Within PET-OMat-S+D3(BJ) (machine-learned potential), SnSi7C8 (space group R3m, rhombohedral) is found to have a volume of 11 Å³/atom.

CaPb2SnTe4 (space group P2/m, monoclinic) (+2.4% [001] uniaxial strain) was studied in r2SCAN, where its volume equals 34 Å³/atom.

Li2AuH5 (space group I4mm, tetragonal) was studied in r2SCAN, where its volume equals 9 Å³/atom.

Within PET-OMat-S (machine-learned potential), AlN (aluminum nitride) (space group Fm-3m, cubic) (+0.5% (001) biaxial strain) is found to have a volume of 8 Å³/atom. In the lab, unstrained AlN (P63mc) shows a volume of 10.43 Å³/atom (diffraction).

Within HSE06, SnHgS2 (space group P3m1) (+1.5% uniaxial strain along [11-20]) is found to have a volume of 30 Å³/atom.

MgZnAg2 (space group Fm-3m, cubic) was studied in vdW-DF-cx, where its volume equals 17 Å³/atom. When it is measured, the volume is 16.78 Å³/atom (diffraction).

Within LDA, SrLaZn2Si2 (space group P-3m1) is found to have a volume of 22 Å³/atom.

Within r2SCAN, TaNbFe (space group Imma, orthorhombic) is found to have a volume of 16 Å³/atom.

Within LDA, rutile-type calcium chloride is found to have a volume of 27 Å³/atom. As measured, CaCl2 (Pnnm) has a volume of 28.09 Å³/atom (diffraction).

V3Al (space group Cmmm, orthorhombic) was studied in PBEsol, where its volume equals 13 Å³/atom.

Within HSE06, ScCo3B2 (space group P6/mmm, hexagonal) (+2% [11-20] uniaxial strain) is found to have a volume of 10 Å³/atom. In experiments on unstrained ScCo3B2 (P6/mmm), the volume is 10.27 Å³/atom (diffraction).

Rb2Cu2HfS4 (space group C222) was studied in PET-OMat-S (machine-learned potential), where its volume equals 25 Å³/atom.

CdMg3STe3 (space group R3m, rhombohedral) was studied in B1WC, where its volume equals 30 Å³/atom.

ZrSe2 (zirconium diselenide) (space group P21/m, monoclinic) was studied in HSE06, where its volume equals 23 Å³/atom.

HfCu2 (space group P6/mmm, hexagonal) was studied in r2SCAN, where its volume equals 15 Å³/atom.

Na2HfAs2 (space group P-3m1, trigonal) was studied in PBEsol+SOC, where its volume equals 23 Å³/atom.